{"compound": "K2RaSnPo4", "space_group": "I-42m", "method": "r2SCAN+rVV10", "average volume per atom [A^3/atom]": 40.0}
{"compound": "Nb2WSe4S2", "space_group": "R3m", "method": "r2SCAN+rVV10", "average volume per atom [A^3/atom]": 20.9}
{"compound": "Ca2NiIr3Ga4", "space_group": "P-4m2", "method": "r2SCAN", "average volume per atom [A^3/atom]": 17.7}
{"compound": "La7TcBr12", "space_group": "R-3", "method": "r2SCAN+rVV10", "average volume per atom [A^3/atom]": 35.3}
{"compound": "Na2AgAuTe2", "space_group": "P-6m2", "method": "r2SCAN+rVV10", "average volume per atom [A^3/atom]": 25.7}
{"compound": "La6AuTe5", "space_group": "C2/m", "method": "r2SCAN+rVV10", "average volume per atom [A^3/atom]": 33.2}
{"compound": "KPdF6", "space_group": "R-3m", "method": "r2SCAN", "average volume per atom [A^3/atom]": 14.5}
{"compound": "Ba4OSe2S", "space_group": "Imma", "method": "r2SCAN+rVV10", "average volume per atom [A^3/atom]": 31.2}
{"compound": "MnInMoF6", "space_group": "P-31c", "method": "r2SCAN+U", "average volume per atom [A^3/atom]": 17.7}
{"compound": "AuSb2As", "space_group": "R-3m", "method": "r2SCAN", "average volume per atom [A^3/atom]": 23.6}
{"compound": "VRu", "space_group": "Pmma", "method": "r2SCAN", "average volume per atom [A^3/atom]": 13.4, "measured": "VRu (Pm-3m): volume = 13.50 Å³/atom (diffraction)"}
{"compound": "LiBa2AuSb2", "space_group": "P-6m2", "method": "r2SCAN+rVV10", "average volume per atom [A^3/atom]": 31.0}